Simulation summary

Task: estimate the PBEsol result for Pb3CdTe4 (R-3m).
Answer: stiffness matrix element C33 65.40 GPa, stiffness matrix element C44 24.40 GPa, Poisson's ratio from the Hill-averaged bulk and shear moduli 0.321, speed of sound (longitudinal, polycrystalline) 3.003 km/s, transverse sound velocity v_t of the polycrystalline aggregate 1.541 km/s and Debye temperature (elastic) 162.4 K

Q: What does PBEsol give for ScAlN2 (R3m)?
A: The stiffness matrix element C33 is 332.3 GPa, the stiffness matrix element C44 is 31.55 GPa, the Poisson's ratio from the Hill-averaged bulk and shear moduli is 0.348, the speed of sound (longitudinal, polycrystalline) is 8.474 km/s, the transverse sound velocity v_t of the polycrystalline aggregate is 4.096 km/s and the Debye temperature (elastic) is 593.3 K.

Q: What does PBEsol give for LaI3 (lanthanum iodide) (P63/m)?
A: The stiffness matrix element C33 is 42.73 GPa, the stiffness matrix element C44 is 22.88 GPa, the Poisson's ratio from the Hill-averaged bulk and shear moduli is 0.278, the speed of sound (longitudinal, polycrystalline) is 2.731 km/s, the transverse sound velocity v_t of the polycrystalline aggregate is 1.513 km/s and the Debye temperature (elastic) is 149.3 K.

Task: estimate the PBEsol result for AlBN2 (P-4m2).
Answer: stiffness matrix element C33 522.4 GPa, stiffness matrix element C44 202.9 GPa, Poisson's ratio from the Hill-averaged bulk and shear moduli 0.224, H_V (empirical estimate) 27.56 GPa, speed of sound (longitudinal, polycrystalline) 12.28 km/s and transverse sound velocity v_t of the polycrystalline aggregate 7.322 km/s

Task: estimate the PBEsol result for GeSi3 (P3m1) (-0.5% uniaxial strain along [0001]).
Answer: stiffness matrix element C33 204.4 GPa, stiffness matrix element C44 46.02 GPa, strain energy per atom 0.313 meV per atom, uniaxial stress (tension positive) -0.967 GPa, Poisson's ratio from the Hill-averaged bulk and shear moduli 0.228 and speed of sound (longitudinal, polycrystalline) 7.265 km/s

Q: What does LDA give for CdZnSSe (P3m1)?
A: The stiffness matrix element C33 is 131.9 GPa, the stiffness matrix element C44 is 19.66 GPa, the Poisson's ratio from the Hill-averaged bulk and shear moduli is 0.346, the speed of sound (longitudinal, polycrystalline) is 4.280 km/s, the transverse sound velocity v_t of the polycrystalline aggregate is 2.078 km/s and the Debye temperature (elastic) is 246.3 K.

Task: estimate the PBEsol result for GaBP2 (P3m1) (+2% (0001) biaxial strain).
Answer: stiffness matrix element C33 292.0 GPa, stiffness matrix element C44 64.84 GPa, strain energy per atom 9.155 meV per atom, mean in-plane stress σ_∥ (positive = tensile) 4.835 GPa, Poisson's ratio from the Hill-averaged bulk and shear moduli 0.190 and speed of sound (longitudinal, polycrystalline) 7.378 km/s

Task: estimate the PBEsol result for CaCu2Si2 (I4/mmm).
Answer: stiffness matrix element C33 186.9 GPa, stiffness matrix element C44 62.94 GPa, Poisson's ratio from the Hill-averaged bulk and shear moduli 0.261, speed of sound (longitudinal, polycrystalline) 6.190 km/s, transverse sound velocity v_t of the polycrystalline aggregate 3.520 km/s and Debye temperature (elastic) 464.3 K

Q: What does PBEsol give for HfTaNbC3 (I4mm)?
A: The stiffness matrix element C33 is 689.4 GPa, the stiffness matrix element C44 is 183.3 GPa, the Poisson's ratio from the Hill-averaged bulk and shear moduli is 0.214, the speed of sound (longitudinal, polycrystalline) is 7.070 km/s, the transverse sound velocity v_t of the polycrystalline aggregate is 4.265 km/s and the Debye temperature (elastic) is 624.8 K.

Q: What does PBEsol give for RbYS2 (R-3m)?
A: The stiffness matrix element C33 is 83.14 GPa, the stiffness matrix element C44 is 28.23 GPa, the Poisson's ratio from the Hill-averaged bulk and shear moduli is 0.243, the speed of sound (longitudinal, polycrystalline) is 4.759 km/s, the transverse sound velocity v_t of the polycrystalline aggregate is 2.773 km/s and the Debye temperature (elastic) is 307.5 K.

In experiments on ZnSe (F-43m), the Poisson's ratio is 0.28 (polycrystal, CVD), the longitudinal speed of sound is 4.37 km/s, the transverse speed of sound is 2.46 km/s and the Debye temperature is 276 K (calorimetric, T→0 limit from published cryogenic heat capacities).
Task: estimate the PBEsol result for 2H-zinc selenide.
Answer: stiffness matrix element C33 124.3 GPa, stiffness matrix element C44 23.31 GPa, Poisson's ratio from the Hill-averaged bulk and shear moduli 0.312, speed of sound (longitudinal, polycrystalline) 4.389 km/s, transverse sound velocity v_t of the polycrystalline aggregate 2.293 km/s and Debye temperature (elastic) 270.8 K

Task: estimate the PBEsol result for L10 AuCu (P4/mmm).
Answer: stiffness matrix element C33 176.1 GPa, stiffness matrix element C44 79.59 GPa, Poisson's ratio from the Hill-averaged bulk and shear moduli 0.409, speed of sound (longitudinal, polycrystalline) 3.760 km/s, transverse sound velocity v_t of the polycrystalline aggregate 1.473 km/s and Debye temperature (elastic) 205.2 K

Task: estimate the PBEsol result for Mo3Ru2Al (P4/mmm).
Answer: stiffness matrix element C33 313.5 GPa, stiffness matrix element C44 151.8 GPa, direction-averaged ω_p 5.991 eV, Drude ħω_p (ab-plane component) 6.920 eV, free-carrier plasma energy in the c direction 3.450 eV and orientation-averaged ρλ product 7.715 10⁻¹⁶ Ω m²

Task: estimate the r²SCAN result for TaNbN2 (P-6m2).
Answer: stiffness matrix element C33 836.8 GPa, stiffness matrix element C44 239.7 GPa, Poisson's ratio from the Hill-averaged bulk and shear moduli 0.214, speed of sound (longitudinal, polycrystalline) 7.614 km/s, transverse sound velocity v_t of the polycrystalline aggregate 4.592 km/s and Debye temperature (elastic) 683.5 K

Task: estimate the PBEsol result for RbO3Br (R3m).
Answer: stiffness matrix element C33 24.83 GPa, stiffness matrix element C44 13.87 GPa, Poisson's ratio from the Hill-averaged bulk and shear moduli 0.228, speed of sound (longitudinal, polycrystalline) 3.066 km/s, transverse sound velocity v_t of the polycrystalline aggregate 1.820 km/s and Debye temperature (elastic) 230.5 K

Task: estimate the PBEsol result for GaAlP2 (P-4m2).
Answer: stiffness matrix element C33 130.7 GPa, stiffness matrix element C44 62.79 GPa, Poisson's ratio from the Hill-averaged bulk and shear moduli 0.260, H_V (empirical estimate) 7.409 GPa, speed of sound (longitudinal, polycrystalline) 6.824 km/s and transverse sound velocity v_t of the polycrystalline aggregate 3.889 km/s